| crystal | symmetry | system | method | remark | result | experiment |
|---|---|---|---|---|---|---|
| Ga2AlAs2Sb | P3m1 | - | DFT (PBEsol) | - | computed bandgap 0.00 eV | - |
| InAlNSb | R3m | - | DFT-LDA | doubtful | mean Fermi velocity ⟨vF⟩ 3.998 10⁵ m/s | - |
| ordered HfSe0.75S1.25 | - | 2D sheet | HSE06@PBE | - | computed smallest valence-to-conduction band gap at the same k-point 1.516 eV | - |
| Sc2AlN3 | I-4m2 | - | DFT (PBEsol) | - | C33 205.5 GPa; C44 69.70 GPa; Poisson's ratio (Voigt–Reuss–Hill average) 0.352; longitudinal acoustic velocity (polycrystalline average) 8.279 km/s; aggregate shear-wave velocity VS 3.954 km/s; Debye temperature from elastic constants 564.2 K | - |
| BaTe3 | P-421m | - | PET-OMat-S (machine-learned potential) | - | mean atomic volume 35.8 A^3/atom | - |
| Li2AuSn | F-43m | constrained to the Li2AuGe lattice | DFT (PBE) | - | softest optical mode frequency at q = 0 (negative if unstable) 153.2 cm⁻¹ | - |
| PdSn | Pnma | under biaxial strain of -2% in the (100) plane | DFT (PBEsol) | - | mean atomic volume 18.7 A^3/atom | unstrained PdSn (Pnma): volume = 18.74 Å³/atom (diffraction) |
| zinc-blende CdTe | F-43m | - | DFT (PBEsol) | - | E_f -0.38 eV/atom | formation enthalpy = -22.1 kcal/mol (zincblende) |
| GaTaCGe | P3m1 | +1% biaxial strain in the (0001) plane | DFT (PBE) | - | out-of-plane strain ε⊥ for the (0001) orientation -0.748 % | - |
| TaTiC2 | R-3m | - | DFT (PBE) | - | mean atomic volume 10.7 A^3/atom | - |
| TiSn2S6 | P-3m1 | under biaxial strain of -0.8% in the (0001) plane | CHGNet 0.3.0+D3(BJ) (machine-learned potential) | - | mean atomic volume 20.8 A^3/atom | - |
| Fe3O4 | Fd-3m | +1.6% (110) biaxial strain, out-of-plane dimension fixed | PET-OMat-S (machine-learned potential) | not the ground state | strain energy Es 6.189 meV/atom; average in-plane stress (tensile positive) 5.247 GPa | - |
| ordered SbAsSe1.5Te1.5 | Pm | [100] axis strained uniaxially by +1.2% | PET-OMAD-S+D3(BJ) (machine-learned potential) | - | strain energy Es 0.375 meV/atom; σ_uniaxial (tensile > 0) 0.395 GPa | - |
| MgI2 | - | sheet, -0.8% uniaxial strain in its plane, at right angles to a shortest lattice vector | vdW-DF-cx | - | softest optical mode frequency at q = 0 (negative if unstable) 62.34 cm⁻¹ | - |
| TaW6 | C2/m | -3.6% (001) biaxial strain, out-of-plane dimension fixed | r2SCAN meta-GGA | doubtful: the k-mesh, or the interpolation on it, may be too coarse | density of states N(E) averaged over approximately EF ± 0.2 eV 0.368 states/eV per atom | - |
| BiMnO3 | R3 | - | r2SCAN meta-GGA | not the ground state; doubtful: the cells may differ in a second way, such as a distortion that only some of them made, so their differences needn't come from the stated change | largest local magnetic moment (spin contribution) 3.960 μ_B | BiMnO3 (monoclinic perovskite, C2): ordered moment = 3.2 μB (for Mn, 20 K, neutron powder diffraction) |